Simulation summary

We ran r2SCAN+rVV10 on hexagonal MoW3Se8 (P-6m2, no. 187) (uniaxial strain ε = +1% along [11-20]) and found that its harmonic mean of the directional hole effective masses is 0.868 m_e.

We ran DFT (PBEsol) on Li2TaNbO6 (R-3) (-0.5% uniaxial strain along [11-20]) and found that its theoretical band gap is 2.83 eV.

Measurements on ZnO (P63mc) find a volume of 11.80 Å³/atom (diffraction). We ran DFT (PBEsol) on zinc blende ZnO and found that its cell volume per atom is 11.8 Å³/atom.

When TaCo (P-6m2) is calculated with DFT-LDA, the density of electronic states g(E) within roughly 0.2 eV on either side of the Fermi level is 1.546 states/eV per atom, the mean carrier speed at the Fermi energy is 2.822 10⁵ m/s, the spin polarisation near the Fermi level is -9.66 % and the highest spin moment of any atom is 0.456 μ_B.

In experiments on ZrSrO3 (Pnma), the volume is 13.79 Å³/atom (diffraction). When tetragonal perovskite ZrSrO3 is calculated with MACE-MPA-0 (machine-learned potential), the cell volume per atom is 14.4 Å³/atom.

We ran r2SCAN meta-GGA on YScAlN3 (Imm2) (remark: doubtful) and found that its electron band mass is 0.33 m_e.

Measurements on Si (phase not stated) find a Debye temperature of 658 K (1 to 100 K, calorimetric). When beta-tin Si (I41/amd) is calculated with PET-OMAD-S (machine-learned potential), the Debye temperature (elastic) is 521.6 K.

We ran LAK on trigonal NbSiC2 (P3m1, no. 156) and found that its density of electronic states g(E) within roughly 0.4 eV on either side of the Fermi level is 0.310 states/eV per atom.

When a nanosheet of Ga2SeS is calculated with DFT (PBEsol), the lowest q = 0 optical phonon frequency ν_opt (minus sign if imaginary) is 62.31 cm-1.

We ran PBE+U on triclinic Ag2Cr6Na3O12 (P-1, no. 2) and found that its a is 6.084 angstrom, its b lattice parameter is 7.029 angstrom and its unit cell dimension c is 7.201 angstrom.

We ran DFT-LDA on trigonal TaWS3Te (P3m1, no. 156) and found that its E_f is -0.82 eV per atom.

When orthorhombic GeSi3 (Pmn21, no. 31) (under biaxial strain of -0.75% in the (001) plane) is calculated with HSE06@PBE, the theoretical min. direct gap is 1.228 eV.

We ran MACE-MPA-0+D3(BJ) (machine-learned potential) on 2H-SnS2 (P-3m1) and found that its total-energy difference E − E_Fd-3m is 3.79 meV/atom.

We ran r2SCAN meta-GGA on monoclinic HgZnCs4Cl8 (Pm, no. 6) and found that its E_f is -1.80 eV per atom.

When TiRu3O8 (P2/m) (-1% biaxial strain in the (001) plane) is calculated with r2SCAN+D3(BJ), the theoretical band gap is 0.00 eV.

We ran DFT-LDA on cubic HgPt3 (Pm-3m, no. 221) (under biaxial strain of +0.8% in the (111) plane) and found that its density of electronic states g(E) within roughly 0.2 eV on either side of the Fermi level is 0.940 states/eV per atom, its mean carrier speed at the Fermi energy is 4.040 10⁵ m/s, its strain energy per atom is 1.550 meV/atom and its average in-plane stress (tensile positive) is 2.125 GPa.

We ran DFT (PBE) on monoclinic AlMn2Sb (P21, no. 4) (under biaxial strain of +1.6% in the (100) plane) and found that its largest Mn–ligand distance in the first coordination shell is 3.202 angstrom and its strain along the (100) plane normal is -1.195 %.

When monoclinic YCeNa2Se4 (C2/m, no. 12) is calculated with HSE06 hybrid DFT, the theoretical band gap is 2.73 eV.

We ran DFT-LDA on tetragonal Sn3CdO4 (P4mm, no. 99) (cell parameters taken from MgSn3O4) (remark: doubtful: the gap is so narrow that the bands may be inverted) and found that its electron band mass is 0.83 m_e.

Experimentally, unstrained ZnS (phase not stated) has a static permittivity of 8.3 (300 K). We ran DFT (PBEsol) on 4H-ZnS (P63mc, no. 186) (under biaxial strain of -0.75% in the (0001) plane) and found that its static dielectric constant ε_0 is 8.8.

We ran r2SCAN meta-GGA on orthorhombic TiHfMg4O8 (P2221, no. 17) and found that its a is 6.042 angstrom, its b lattice parameter is 6.072 angstrom, its unit cell dimension c is 8.500 angstrom, its density is 4.809 g/cm^3, its mean NN distance is 1.975 angstrom and its minimum first-shell coordination distance d_min of Hf is 2.020 angstrom.

We ran PET-MAD-S 1.6 (machine-learned potential) on trigonal Mo3NbN4 (P-3m1, no. 164) and found that its Voigt–Reuss–Hill shear modulus is 176.6 GPa, its Hill-averaged Young's modulus is 442.1 GPa, its energy relative to the P-6m2 ordering with 12% unlike pairs is 0.445 meV/atom, its polycrystalline Poisson's ratio ν (Hill average) is 0.252, its polycrystalline P-wave velocity is 7.742 km s⁻¹ and its aggregate shear-wave velocity V_S is 4.460 km s⁻¹.

When Ge3Si (P3m1) (+2.4% biaxial strain in the (0001) plane) is calculated with DFT (PBEsol), the average in-plane stress (tensile positive) is 3.774 GPa.

We ran DFT (PBEsol) on α-Ga2O3 (R-3c, no. 167) (+1.5% axial strain along [1-100] at fixed cross-section) and found that its mean NN distance is 1.937 angstrom, its minimum first-shell coordination distance d_min of O is 1.934 angstrom and its largest O–ligand distance in the first coordination shell is 2.102 angstrom.

We ran DFT (PBE) on wurtzite BeS (10 GPa) and found that its static dielectric constant ε_0 is 6.9.

We ran DFT (PBE) on Cu2MnGaSe4 (I-4) (+0.8% biaxial strain in the (001) plane) and found that its a is 5.677 angstrom, its unit cell dimension c is 11.25 angstrom, its density is 5.199 g/cm^3, its mean NN distance is 2.438 angstrom, its minimum first-shell coordination distance d_min of Cu is 2.426 angstrom and its largest Cu–ligand distance in the first coordination shell is 2.433 angstrom.

When trigonal ReSnS4 (P3m1, no. 156) is calculated with TPSS, the total magnetic moment per atom is 0.14 μB per atom.

We ran PET-OMat-S (machine-learned potential) on Ni2Cu5 (C2/m) (-2% biaxial strain in the (001) plane) and found that its strain energy per atom is 6.716 meV/atom and its average in-plane stress (tensile positive) is -4.921 GPa.

Experimentally, unstrained PbCsBr3 (cubic perovskite, Pm-3m) has a = 5.874 Å. Experimentally, unstrained PbCsBr3 (orthorhombic, Pnma) has a density of 4.86 g/cm³. We ran DFT (PBE) on cubic PbCsBr3 (under biaxial strain of +1% in the (111) plane) and found that its a is 6.021 angstrom, its density is 4.413 g/cm^3, its mean NN distance is 3.253 angstrom, its minimum first-shell coordination distance d_min of Pb is 3.010 angstrom, its largest Pb–ligand distance in the first coordination shell is 3.010 angstrom and its strain along the (111) plane normal is -1.279 %.

We ran PET-MAD-S 1.6 (machine-learned potential) on orthorhombic B3PAs2 (Imm2, no. 44) (under biaxial strain of +0.8% in the (100) plane) and found that its strain energy per atom is 1.842 meV/atom and its average in-plane stress (tensile positive) is 2.817 GPa.

When Tm2CoB2 (Pnma) is calculated with DFT (PBE) (remark: 4f levels left out), the theoretical E_g sampled on the k-grid (possibly larger than the full-zone gap, set to 0 when less than 0.1 eV) is 0.00 eV.

We ran DFT (PBEsol) on Al3P2As (P3m1) and found that its harmonic mean of the directional hole effective masses is 0.297 m_e.